DFT results

monoclinic RuIr<sub>5</sub>B<sub>4</sub> in #12 by DFT-r2SCAN → V/N 12 Å³/atom
CrNi5Pt6 in Immm by DFT-r2SCAN → V/N 13 Å³/atom
HfZr2Ni3PdAs4 in Pm by DFT-r2SCAN → V/N 16 Å³/atom
monoclinic Na<sub>2</sub>Al<sub>2</sub>Sb<sub>3</sub> in #14 by r2SCAN+rVV10 → V/N 28 Å³/atom [measured: volume 28.07 Å³/atom (293 K, diffraction)]
GdYbRh2B2N2 in P4mm by DFT-r2SCAN → V/N 13 Å³/atom
trigonal RhAsCl<sub>2</sub> in #156 by r2SCAN+rVV10 → V/N 21 Å³/atom
BaMnO4 in P212121 by r2SCAN+U → V/N 15 Å³/atom [measured: BaMnO4 (Pnma): volume 15.10 Å³/atom (diffraction)]
trigonal TlBiF<sub>6</sub> in #163 by DFT-r2SCAN → V/N 17 Å³/atom
monoclinic SrGeV<sub>2</sub>O<sub>8</sub> in #12 by DFT-r2SCAN → V/N 14 Å³/atom
tetragonal C<sub>10</sub>H<sub>4</sub>Cl<sub>8</sub>N<sub>2</sub>Zn in #102 by r2SCAN+rVV10 → V/N 16 Å³/atom
orthorhombic NaLiGd<sub>2</sub>F<sub>8</sub> in #63 by DFT-r2SCAN → V/N 13 Å³/atom
triclinic CuCr<sub>2</sub>O<sub>6</sub> in #2 by r2SCAN+U → V/N 12 Å³/atom
tetragonal Sr<sub>2</sub>PdAg<sub>3</sub>Zn<sub>4</sub> in #115 by DFT-r2SCAN → V/N 21 Å³/atom
hexagonal Cs<sub>3</sub>Nb<sub>2</sub>I<sub>9</sub> in #194 by r2SCAN+rVV10 → V/N 41 Å³/atom
C13H13N3O2S in P-1 by r2SCAN+rVV10 → V/N 10 Å³/atom
monoclinic K<sub>2</sub>Ce<sub>2</sub>MnSe<sub>6</sub> in #12 by r2SCAN+rVV10 → V/N 30 Å³/atom
hexagonal YHfCoAs<sub>2</sub> in #186 by DFT-r2SCAN → V/N 19 Å³/atom
trigonal Rb<sub>3</sub>Ag<sub>2</sub>MgF<sub>9</sub> in #164 by DFT-r2SCAN → V/N 15 Å³/atom
Mg14AlSb in P-6m2 by DFT-r2SCAN → V/N 22 Å³/atom
orthorhombic Tl<sub>2</sub>Cu<sub>2</sub>TiTe<sub>4</sub> in #21 by r2SCAN+rVV10 → V/N 28 Å³/atom
KVO2(SeO4)·3H2O in P21 by DFT-r2SCAN → V/N 11 Å³/atom
tetragonal Ta<sub>8</sub>Fe in #139 by DFT-r2SCAN → V/N 17 Å³/atom
VFe2Ir5 in Fmm2 by DFT-r2SCAN → V/N 14 Å³/atom
monoclinic Ba<sub>3</sub>IrC<sub>4</sub> in #12 by DFT-r2SCAN → V/N 22 Å³/atom
rhombohedral CdZnIn<sub>4</sub>O<sub>8</sub> in #160 by DFT-r2SCAN → V/N 13 Å³/atom
Cs3PmDy2Te6 in C2/m by r2SCAN+rVV10 → V/N 39 Å³/atom
LiTl2UCl6 in #14 by r2SCAN+U → V/N 28 Å³/atom
ScFeGeH in P4/nmm by DFT-r2SCAN → V/N 13 Å³/atom
orthorhombic PbUS<sub>3</sub> in #62 by r2SCAN+rVV10 → V/N 27 Å³/atom
CoNi2Al3 in P4/mmm by DFT-r2SCAN → V/N 12 Å³/atom
tetragonal NiGaTe<sub>2</sub> in #122 by r2SCAN+rVV10 → V/N 26 Å³/atom
monoclinic Ra<sub>4</sub>AcIr<sub>3</sub>O<sub>12</sub> in #12 by DFT-r2SCAN → V/N 16 Å³/atom